Computed values

## monoclinic ordered SnS0.25Se1.75 (space group #5)
r2SCAN results
mean distance from Sn to its 4 nearest neighbours: 2.531 Å

## trigonal ZnCuO2 (space group #156)
LDA results
formation energy: -1.08 eV/atom

## orthorhombic SnAgAu2 (space group #63), (001) slab, 9.9 Å thick layer
LDA results
calculated band gap: 0.00 eV

## tetragonal TiZr2HfO8 (space group #82), neutral titanium monovacancy (VTi), 48 atoms/cell
r2SCAN+D3(BJ)-ATM results
net spin moment of the cell: 4 μB
largest spin moment on one atom: 0.755 μB

## tetragonal ordered Ge0.5Si2.5N4 (space group #82), boron atom occupying a silicon lattice site (BSi) (site 1 of 2), sublattice concentration 1/10
PBEsol results
net spin moment of the cell: 0.999 μB
largest spin moment on one atom: 0.084 μB

## monoclinic Cu4AgCo2 (space group #12), (100) slab, 5.3 Å thick layer
vdW-DF-C09 results
work function: 4.70 eV

## elemental lead (Pb), (0001)-cut slab, thickness of about 15 Å, with substitution of the outermost Pb by Sn
r2SCAN results
density of states within about 0.2 eV of the Fermi level: 0.628 states/eV per atom

## trigonal Bi4Sb2Te5Se (space group #156)
PBE+D3(BJ) results
lattice constant a: 4.341 Å
lattice constant c: 23.45 Å

## trigonal Al6SbP2As3 (space group #157)
PW91 results
remark: doubtful: it includes the strain energy of another functional's geometry
formation energy: -0.50 eV/atom

## YTaBr2Cl6 (space group P1)
PBE+D3(BJ) results
formation energy: -1.69 eV/atom

## trigonal WTaS2Se2 (space group #156), phosphorus atom occupying a selenium lattice site (PSe) (site 1 of 4), sublattice concentration 1/12
PBE+D3(BJ) results
substitution energy: 1.32 eV

## CuSnO2 (space group P4mm), sheet, 2 layers
PBE+D3(BJ) results
remark: doubtful
cleavage energy: 0.42 J/m2

## anti-ThCr2Si2-type BiLa2O2, lutetium atom occupying a lanthanum lattice site (LuLa), 25% Lu substitution
r2SCAN results
lattice constant a: 4.008 Å
lattice constant c: 14.02 Å
mean distance from the doped site to its 4 nearest neighbours: 2.199 Å
change in volume per atom: -4.612 %

## monoclinic sodium sulfhydrate (NaHS) (space group #11), (100) slab, 11.3 Å thick layer
r2SCAN+D4 results
ionization potential: 5.17 eV

## rhombohedral GaInSeTe (space group #160)
GLLB-SC results
remark: doubtful: the k-points may have missed a band edge, or a crossing of bands
calculated band gap: 0.36 eV

## ε-indium(II) selenide, 2D sheet, 2-layer-thick film
PBE+D3(BJ) results
cleavage energy: 0.32 J/m2

## orthorhombic ordered Sn0.5Si0.5O2 (space group #65)
HSE06@PBE results
calculated widest gap near the Fermi level: 3.667 eV
calculated gap between filled and empty levels: 3.667 eV

## tetragonal ordered Li2Se0.5S0.5 (space group #123)
MACE-MPA-0 (machine-learned potential) results
energy of mixing from Li2Se and Li2S in the Fm-3m structure: 9.193 meV/atom

## orthorhombic sodium nitrite (NaNO2) (space group #44), (110) slab, 15.2 Å thick layer
HSE06@PBE results
electron affinity: 2.63 eV

## triclinic Zn3MgHg2Se6 (space group #1)
RPBE results
formation energy: -0.66 eV/atom

## hexagonal titanium(IV) oxide (TiO2) (space group #180), (10-11) slab, 3.9 Å thick layer
LAK results
electron affinity: 4.71 eV
lab value: TiO2 (phase not stated): electron affinity = 3.9 eV

## rhombohedral Be2CsBO3F2 (space group #155)
rSCAN results
calculated widest gap near the Fermi level: 6.454 eV
calculated gap between filled and empty levels: 6.454 eV
lab value: optical gap = 8.23 eV (UV absorption edge)

## monoclinic Ge3SnSi2N8 (space group #6)
vdW-DF-C09 results
remark: doubtful
hole mass (harmonic mean over directions): 5.774 m_e

## trigonal AlNbTiC (space group #164)
PBE results
density of states within about 0.4 eV of the Fermi level: 0.353 states/eV per atom

## rhombohedral SnTiCd2O6 (space group #146)
PBEsol results
lattice constant a: 5.373 Å
lattice constant c: 14.84 Å
density: 6.546 g/cm³
mean distance to the nearest neighbour: 2.021 Å
mean distance from Cd to its 6 nearest neighbours: 2.324 Å

## monoclinic Al4GaAs3Sb2 (space group #8), tin atom occupying an antimony lattice site (SnSb) (site 1 of 2), sublattice concentration 1/6
optB88-vdW results
remark: doubtful
net spin moment of the cell: 0.479 μB
largest spin moment on one atom: 0.103 μB

## orthorhombic TiZrHf2O8 (space group #25), nitrogen atom occupying an oxygen lattice site (NO) (site 6 of 8), 12.5% N substitution
PBEsol+U results
net spin moment of the cell: 1 μB
largest spin moment on one atom: 0.599 μB

## GaTlSSe, neutral sulfur on the selenium site (SSe) in a sheet, 36 atoms/cell
PBE+D3(BJ) results
remark: doubtful
electron affinity: 4.86 eV

## hafnon (hafnium(IV) silicate)
LDA results
volume: 10.5 Å³/atom
lab value: volume = 10.73 Å³/atom (diffraction)

## rutile magnesium difluoride (space group #136), (110) slab, 9.8 Å thick layer
LDA results
ionization potential: 8.97 eV

## WMo2 (space group Cmmm), (010) surface, 20.0 Å film
PET-OMAD-S (machine-learned potential) results
surface energy: 3.25 J/m2

## tetragonal Al2CoMn (space group #123), (110) slab, 5.9 Å thick layer
PBEsol results
surface energy: 2.33 J/m2